First-principles data

SevenNet-l3i5 (machine-learned potential) predicts that orthorhombic MnLi4Au (Cmmm) (remark: not the ground state) has a bulk modulus B of 51 GPa.
PET-OMat-S (machine-learned potential) gives tetragonal Ni3Bi (I4/mmm) a bulk modulus B of 144 GPa.
PET-OMat-S (machine-learned potential) gives orthorhombic ordered Ba0.25Ca0.75S (Cmmm) a bulk modulus B of 52 GPa.
PET-OMat-S (machine-learned potential) gives orthorhombic CsKZnPb (Ama2) a bulk modulus B of 10 GPa.
SevenNet-l3i5 (machine-learned potential) gives monoclinic ordered Cd0.2Zn0.8Se0.2Te0.8 (Cm) a bulk modulus B of 43 GPa.
DFT (r2SCAN) predicts that CoSc2O (R-3m) has a bulk modulus B of 138 GPa.
PET-OMat-S (machine-learned potential) predicts that orthorhombic BaSr2Li4 (Immm) has a bulk modulus B of 11 GPa.
MACE-MPA-0 (machine-learned potential) predicts that Ba2PdF6 (I4/mmm) (remark: doubtful: it relaxed to a cell whose proportions differ from the given one's by over 8%) has a bulk modulus B of 48 GPa.
SevenNet-0 (machine-learned potential) gives rhombohedral TaZrCN (R-3m) a bulk modulus B of 273 GPa.
DFT-LDA gives cubic Cr3Co (Pm-3n) (remark: doubtful) a bulk modulus B of 299 GPa.
PET-OMat-S (machine-learned potential) gives PtCo4Pd (P3m1) a bulk modulus B of 196 GPa.
PET-OMat-S (machine-learned potential) predicts that monoclinic ordered Rb1.5Na0.5AgBi (Pm) has a bulk modulus B of 12 GPa.
PET-OMAD-S (machine-learned potential) predicts that tetragonal AgAlGeSe4 (I-4) has a bulk modulus B of 35 GPa.
DFT (PBEsol) gives tetragonal Ti4Mn (I4/m) a bulk modulus B of 134 GPa.
DFT (r2SCAN) predicts that D03 Mn3Si has a bulk modulus B of 151 GPa.
Stillinger-Weber (force field) predicts that monoclinic ordered Cd0.25Hg0.25Zn0.5Se (Pm) has a bulk modulus B of 60 GPa.
PET-OMAD-S (machine-learned potential) predicts that hexagonal LaCuGa (P6_3/mmc) has a bulk modulus B of 64 GPa.
MACE-MPA-0 (machine-learned potential) predicts that Ni3Co4Pt3 (P3m1) has a bulk modulus B of 215 GPa.
DFT (PBEsol) predicts that RbClF (I4/mmm) has a bulk modulus B of 22 GPa.
PET-OMat-S+D3(BJ) (machine-learned potential) predicts that trigonal RbGeBiI6 (P312) has a bulk modulus B of 13 GPa.
DFT (r2SCAN) predicts that Ba4BiTe2I (I4/mmm) has a bulk modulus B of 27 GPa.
r²SCAN+D3(BJ) predicts that Sr2SI2 (R-3m) has a bulk modulus B of 19 GPa.
DFT (PBEsol) predicts that InV4NiSe8 (F-43m) has a bulk modulus B of 96 GPa.
DFT (r2SCAN) gives NiAs-type CrS (on the lattice of NbS) a bulk modulus B of 54 GPa.
PET-OMat-S (machine-learned potential) gives trigonal RuIr2Si2 (P-3m1) a bulk modulus B of 225 GPa.
SevenNet-l3i5 (machine-learned potential) predicts that PtCuO2 (P2/m) has a bulk modulus B of 152 GPa.
PET-MAD-S 1.6 (machine-learned potential) gives trigonal ordered Mg0.125Hg0.5Zn0.375S (P3m1) a bulk modulus B of 61 GPa.
When Co (Fm-3m) is measured, the bulk modulus is 182 GPa (300 K). MACE-MPA-0 (machine-learned potential) predicts that fcc Co has a bulk modulus B of 206 GPa.
SevenNet-l3i5 (machine-learned potential) gives rhombohedral Sc6TaO12 (R-3) a bulk modulus B of 144 GPa.
DFT (PBEsol) predicts that tetragonal Hf2Zr2O (P4/mmm) has a bulk modulus B of 143 GPa.
DFT (PBEsol) predicts that monoclinic Au7In2Ga2 (C2/m) has a bulk modulus B of 102 GPa.
MACE-MPA-0 (machine-learned potential) gives orthorhombic Ru5CoPd3Pt (Pmm2) a bulk modulus B of 244 GPa.